DFT results

r2SCAN+rVV10 run on Hg4 Mn1 Te5 in I-4, No. 82 finished: electron effective mass = 0.05 m_e
r2SCAN meta-GGA run on Nb2SnC MAX phase in P63/mmc, No. 194 finished: field gradient Vzz (C) = 0.08 ×10²¹ V/m², field gradient's asymmetry (C) = 0.00
r2SCAN meta-GGA run on Li1 O4 Pb1 Tl1 in Imma, No. 74 finished: distance to the next valence band = 0.05 eV
r2SCAN meta-GGA run on Ca1 In5 Rh2 in Immm, No. 71 finished: interband ε2 (3 eV) = 10, interband ε2 (5 eV) = 6.9
r2SCAN+rVV10 run on Br10 Fe1 Y6 in P-1, No. 2 finished: electron mass (at 16° from b) = 0.96 m_e, electron mass (at 22° from the normal to the bc plane) = 2.3 m_e, electron mass (at 2° from the normal to the ab plane) = 40 m_e
r2SCAN meta-GGA run on Rh2 Sb1 Y5 in I4/mcm, No. 140 finished: unscreened plasma energy of free electrons = 2.28 eV, lowest plasmon = 13.08 eV, sunlight absorbed by an opaque piece = 47 %, daylight through a 10 nm film = 31 %, width of hyperbolic range = 0.00 eV, mean interband ε2 from 800 to 2500 nm = 34
r2SCAN+rVV10 run on Ba6 N1 Pt1 Sb2 in P21/c, No. 14 finished: net spin moment (with spin-orbit coupling) = 0.90 μB per formula unit
r2SCAN+SOC run on Ag1 Sb1 Se3 Sr1 in P21/m, No. 11 finished: valence spin splitting = 0.00 meV, valence spin splitting coefficient α = 0.00 eV Å, conduction spin splitting = 0.00 meV, conduction spin splitting coefficient α = 0.00 eV Å
r2SCAN meta-GGA run on type-II clathrate RbNa2Ge17 finished: volume = 23.4 Å³/atom [measured: volume = 23.21 Å³/atom (diffraction)]
HSE06 hybrid DFT run on O7 W1 Y3 in C2221, No. 20 finished: sizes of the largest moments within atomic spheres (W) = 0.43 μB
r2SCAN meta-GGA run on Cr1 V2 W1 in P4/mmm, No. 123 finished: sizes of spin moments (with spin-orbit coupling, V) = 0.81 μB, sizes of spin moments (with spin-orbit coupling, Cr) = 1.62 μB
r2SCAN meta-GGA run on Au1 Nb2 Ta1 in P4mm, No. 99 finished: theoretical band gap with spin-orbit coupling = 0.00 eV